{"compound": "hexagonal LaPt₃B", "space_group": "P6/mmm", "system": "+0.8% (0001) biaxial strain", "method": "MACE-MPA-0 (machine-learned potential)", "volume [Å³ per atom]": 17.3}
{"compound": "hexagonal ZrReS₂Te₂", "space_group": "P6̄m2", "method": "DFT (LDA)", "net moment [μB per atom]": 0.00}
{"compound": "rhombohedral Al₂CS", "space_group": "R3̄m", "system": "-0.5% strain applied along the [11̄00] axis", "method": "SevenNet-l3i5 (machine-learned potential)", "energy relative to the unstrained cell [meV/atom]": 0.200, "uniaxial stress, positive in tension [GPa]": -1.036}
{"compound": "AgTe", "space_group": "F-43m", "measured": "AgTe (Pnma): volume = 25.74 Å³/atom (diffraction)", "method": "DFT (PBE)", "volume [Å³ per atom]": 31.7}
{"compound": "Ga3AlN2As2", "space_group": "Cmm2", "system": "on the lattice of Ga3AlN2P2", "method": "DFT (PBEsol)", "mean distance to the nearest neighbour [Å]": 2.058, "mean distance from the As site to its 4 nearest neighbours [Å]": 2.327}
{"compound": "ScGa3N4", "space_group": "Pm-3m", "method": "SevenNet-0 (machine-learned potential)", "energy of formation [eV per atom]": -0.55}
{"compound": "monoclinic WTiV₂O₈", "space_group": "P2/m", "method": "DFT (PBEsol)", "net moment [μB per atom]": 0.28}
{"compound": "tetragonal Ca₂FeMoBi₄", "space_group": "P4̄m2", "system": "6 GPa", "method": "DFT (PBE)", "volume [Å³ per atom]": 24.0}
{"compound": "Ti5MoC6", "space_group": "C2/m", "method": "DFT (PBEsol)", "energy of formation [eV per atom]": -0.81}
{"compound": "B2 AgZn", "method": "DFT (PBEsol)", "density of states within about 0.2 eV of the Fermi level [states/eV per atom]": 0.243, "mean Fermi velocity [10⁵ m/s]": 14.66}
{"compound": "tetragonal ordered Ge₀.₅Si₀.₅O₂", "space_group": "I4̄", "system": "-1% strain applied along the [100] axis", "method": "DFT (PBEsol)", "remark": "doubtful", "hole mass (harmonic mean over directions) [m_e]": 5.071}
{"compound": "trigonal ordered InSe₀.₇₅S₀.₂₅", "space_group": "P3m1", "method": "PBE+D3(BJ)", "elastic constant C13 [GPa]": 12.97, "elastic constant C33 [GPa]": 35.01, "elastic constant C44 [GPa]": 10.47, "Poisson's ratio (Hill average)": 0.266}
{"compound": "Ti6GaBSb", "space_group": "P-6", "method": "SevenNet-0 (machine-learned potential)", "elastic constant C44 [GPa]": 54.30, "Poisson's ratio (Hill average)": 0.358, "longitudinal speed of sound in a polycrystal [km/s]": 5.847, "transverse speed of sound in a polycrystal [km/s]": 2.747, "elastic Debye temperature [K]": 364.7}
{"compound": "beta-sodium disulfide", "system": "+2% (0001) biaxial strain", "method": "PBE+D3(BJ)", "energy relative to the unstrained cell [meV/atom]": 3.541, "mean in-plane stress, positive in tension [GPa]": 1.504}
{"compound": "LiScF4", "space_group": "R-3m", "method": "DFT (r2SCAN)", "energy of formation [eV per atom]": -3.80}
{"compound": "γ-copper(I) bromide", "space_group": "F4̄3m", "system": "+3% (001) biaxial strain", "method": "rev-vdW-DF2", "lowest optical phonon at the zone centre (negative if imaginary) [cm⁻¹]": 118.0}
{"compound": "monoclinic ordered HgS₀.₅Se₀.₅", "space_group": "Cm", "system": "(001)-plane biaxial strain: +2.4%, cell clamped out of plane", "method": "Stillinger-Weber (force field)", "energy relative to the unstrained cell [meV/atom]": 12.21, "mean in-plane stress, positive in tension [GPa]": 2.936}
{"compound": "orthorhombic La₅Ni₆In₁₁", "space_group": "Cmmm", "method": "DFT (PBE)", "lattice constant a [Å]": 14.79, "lattice constant b [Å]": 14.81, "lattice constant c [Å]": 4.486}
{"compound": "monoclinic InGaNAs", "space_group": "Cm", "method": "r2SCAN+D3(BJ)", "remark": "doubtful", "density of states within about 0.2 eV of the Fermi level [states/eV per atom]": 0.328}
{"compound": "tetragonal HfWTe₈", "space_group": "P422", "method": "DFT (PBEsol)", "density of states within about 0.2 eV of the Fermi level [states/eV per atom]": 0.305}
{"compound": "monoclinic ZrNb₃Si₄", "space_group": "Pm", "system": "2 GPa", "method": "DFT (r2SCAN)", "calculated band gap [eV]": 0.00}
{"compound": "tetragonal LaYTi₂O₆", "space_group": "P4/mmm", "method": "DFT (PBE)", "density [g/cm³]": 5.780, "mean distance to the nearest neighbour [Å]": 2.120, "lattice constant a [Å]": 5.550, "lattice constant c [Å]": 3.913, "mean distance from the Ti site to its 6 nearest neighbours [Å]": 1.960}
{"compound": "Ge2Sb2S5", "space_group": "Cm", "system": "+1.6% uniaxial strain along [001]", "method": "DFT (PBEsol)", "remark": "doubtful: the gap is so narrow that the bands may be crossed or inverted", "calculated band gap [eV]": 0.02}
{"compound": "orthorhombic ordered Ga₀.₅Al₀.₅P₀.₅Sb₀.₅", "space_group": "Pmm2", "method": "PET-OMat-S+D3(BJ) (machine-learned potential)", "volume [Å³ per atom]": 24.3}
{"compound": "palladium", "measured": "C44 = 71.2 GPa (0 K, adiabatic), Poisson's ratio = 0.39 (296 K, annealed), longitudinal speed of sound = 4540 m/s (fcc, 293 K), transverse speed of sound = 1900 m/s, or 1.9 km/s (fcc), Debye temperature = 274 K (bulk value)", "method": "DFT (LDA)", "elastic constant C44 [GPa]": 91.60, "Poisson's ratio (Hill average)": 0.372, "longitudinal speed of sound in a polycrystal [km/s]": 4.973, "transverse speed of sound in a polycrystal [km/s]": 2.243, "elastic Debye temperature [K]": 311.1}
{"compound": "rhombohedral Na₂Li₂OTe", "space_group": "R3̄m", "method": "r2SCAN+D3(BJ)", "calculated smallest direct gap [eV]": 1.126}
{"compound": "monoclinic ordered Na₀.₅Li₀.₅YS₂", "space_group": "Cm", "method": "mBJ", "mean electron mass [electron masses]": 0.61}
{"compound": "trigonal K₄PtPdC₄", "space_group": "P3̄m1", "method": "PET-OMat-S (machine-learned potential)", "energy of formation [eV per atom]": -0.10}
{"compound": "rhombohedral ZrSi₂N₄", "space_group": "R3m", "system": "+1.2% (0001) biaxial strain", "method": "DFT (PBEsol)", "remark": "without LO-TO splitting", "top optical phonon [cm⁻¹]": 907}
{"compound": "trigonal ordered Mg₀.₁₂₅Zn₀.₈₇₅S", "space_group": "P3m1", "system": "+2% (0001) biaxial strain", "method": "DFT (PBE)", "hole mass (harmonic mean over directions) [m_e]": 0.405, "energy relative to the unstrained cell [meV/atom]": 6.302, "mean in-plane stress, positive in tension [GPa]": 2.529}
{"compound": "rhombohedral Ti₂Pt₂AlP", "space_group": "R3m", "method": "PET-OMat-S (machine-learned potential)", "energy of formation [eV per atom]": -0.88}
{"compound": "orthorhombic GeBi₂Se₂Te₂", "space_group": "Imm2", "method": "RPBE", "remark": "doubtful: it includes the strain energy of another functional's geometry", "energy of formation [eV per atom]": -0.13}